First-principles data

| formula | symmetry | case | lab value | method | remark | volume [Å3/atom] |
|---|---|---|---|---|---|---|
| SnPb2Se2Te | #164 | under biaxial strain of +4.5% in the (10-10) plane | - | r2SCAN | - | 31.9 |
| Ga2PdAgTi2 | #187 | under an applied pressure of 12 GPa | - | rev-vdW-DF2 | - | 14.5 |
| Sc2AgRbS4 | #187 | - | - | PET-OMAD-S (machine-learned potential) | - | 21.0 |
| MnF3 | #221 | - | MnF3 (C2/c): volume = 12.55 Å³/atom (diffraction) | PBEsol | - | 13.9 |
| Ca2SrO3 | #164 | under an applied pressure of 6 GPa | - | r2SCAN | - | 14.3 |
| AlAgSiSe4 | #82 | [001] axis strained uniaxially by -1% | - | r2SCAN | - | 24.7 |
| Y2Ag | I4/mcm | - | - | r2SCAN+SOC | - | 27.7 |
| Ba2Al | I4/mmm | - | - | HSE06 | - | 45.7 |
| ordered Cs0.75Na0.25Au | #221 | - | - | B3PW91 | - | 47.3 |
| PbSiGe6 | #82 | under biaxial strain of +1% in the (001) plane | - | r2SCAN | - | 24.6 |
| ordered NiAl0.5Ga0.5 | #123 | - | - | PBEsol | - | 11.8 |
| NbLi3S3Te | #160 | under biaxial strain of +2% in the (0001) plane | - | PBEsol | - | 29.0 |
| Ag2AsS3 | #44 | under biaxial strain of -4.5% in the (100) plane | - | TM | doubtful: it relaxed to a cell whose proportions differ from the given one's by over 8% | 20.5 |
| AgSr | #166 | - | AgSr (Pnma): volume = 31.64 Å³/atom (diffraction) | PBEsol | - | 35.1 |
| AgEuSeF | #129 | [110] axis strained uniaxially by +2% | unstrained AgEuSeF (P4/nmm): volume = 19.89 Å³/atom (293 K, diffraction) | PET-OMat-S (machine-learned potential) | - | 20.2 |
| Ta2TiN | #129 | - | - | HSE06 | - | 14.1 |